BiPO4 (I41/a) / r2SCAN meta-GGA / E$_{f}$: -2.04 eV/atom; vs experiment: BiPO4 (monoclinic, P21/c): formation enthalpy = -1173 kJ/mol, or -2.026 eV/atom
KRuO$_{3}$ (potassium ruthenium oxide) (R-3, #148) / r2SCAN meta-GGA / shear modulus G: 34 GPa / elastic modulus (E): 89 GPa
Li$_{4}$Co$_{3}$CrO$_{8}$ (lithium cobalt chromium oxide) (R-3m, #166) / r²SCAN+U / volume: 8.1 Å^3/atom
K$_{2}$Ti$_{5}$Te$_{8}$ (potassium titanium telluride) (Pm, #6) / r2SCAN meta-GGA / mass per unit volume: 5.25 g/cm^3 / atomization energy per atom: 3.81 eV/atom / N(E$_{F}$): 0.295 per eV per atom
ZrAgNS (Pmn2$_{1}$, #31) / r2SCAN meta-GGA / E$_{f}$: -1.24 eV/atom
Al2Si2O5(OH)4 (Cc) / the RPA on the volume (on r²SCAN's orbitals) / RPA atomic volume: 9.72 Å^3/atom; vs experiment: volume = 9.67 Å³/atom (diffraction)
BaFe$_{4}$As$_{4}$ (barium iron arsenide) (P4/mmm, #123), nonmagnetic calculation / r2SCAN meta-GGA / volume: 18.8 Å^3/atom
filled skutterudite Fe$_{4}$NaSb$_{12}$ / r2SCAN meta-GGA / calculated band gap E$_{g}$: 0.00 eV; vs experiment: band gap = 0 eV (a metal, no gap)
C$_{6}$O$_{3}$N$_{6}$ (P2$_{1}$, #4) / G0W0 with the Bethe-Salpeter equation (from r²SCAN) (remark: estimated for the indirect exciton, with the direct one at 4.07 eV) / calculated optical energy gap from BSE on top of G0W0: 3.96 eV
Co2B (I4/mcm), (332) surface / r2SCAN meta-GGA / specific surface energy: 2.77 J m-2
Ta$_{3}$B (tantalum boride) (Pmmm, #47) / r2SCAN meta-GGA / magnetic moment: 0.00 μB/atom
Ni$_{2}$Be$_{3}$B (nickel beryllium boride) (P6$_{3}$/mmc, #194), compare: mixture / RPBE / RPBE equilibrium volume: 8.14 Å^3/atom / RPBE formation energy: -0.286 eV/atom
MgNi$_{2}$Pd$_{9}$Te$_{2}$ (magnesium nickel palladium telluride) (P4mm, #99) / GGA-PBEsol / mass per unit volume: 10.35 g/cm^3 / energy above the lowest-energy combination of other phases: 77 meV atom⁻¹ / N(E$_{F}$): 0.94 per eV per atom
Sr$_{3}$O$_{2}$ (strontium oxide) (Pmmn, #59) / r2SCAN meta-GGA / volume: 23.9 Å^3/atom
CaMnHf$_{2}$Se$_{6}$ (calcium manganese hafnium selenide) (C2/m, #12) / PET-OMat, harmonic, on a structure that the potential relaxed and DFT didn't / lowest Γ-point optical phonon frequency from a machine-learned potential (negative if imaginary): 52 cm^-1 / ω$_{max}$(Γ) (MLIP, no LO-TO splitting): 214 cm^-1 / lowest cell-doubling zone-boundary phonon frequency (MLIP, imaginary modes shown as negative): 22 cm^-1 / wavenumber of the largest imaginary mode from a machine-learned force field (written as negative, 0 if absent): 0 cm^-1 / maximum phonon frequency (machine-learning potential): 231 cm^-1 / average phonon frequency from a machine-learning interatomic potential: 126 cm^-1
intermetallic LiMg$_{2}$VNi$_{2}$ (I4$_{1}$/amd, #141) / r2SCAN meta-GGA / site magnetic moment (max.): 1.17 Bohr magnetons / saturation magnetization: 0.08 T / Fermi-level spin polarization magnitude: 25 % / energy advantage of parallel spin alignment over the best alternative arrangement: -26 meV per magnetic atom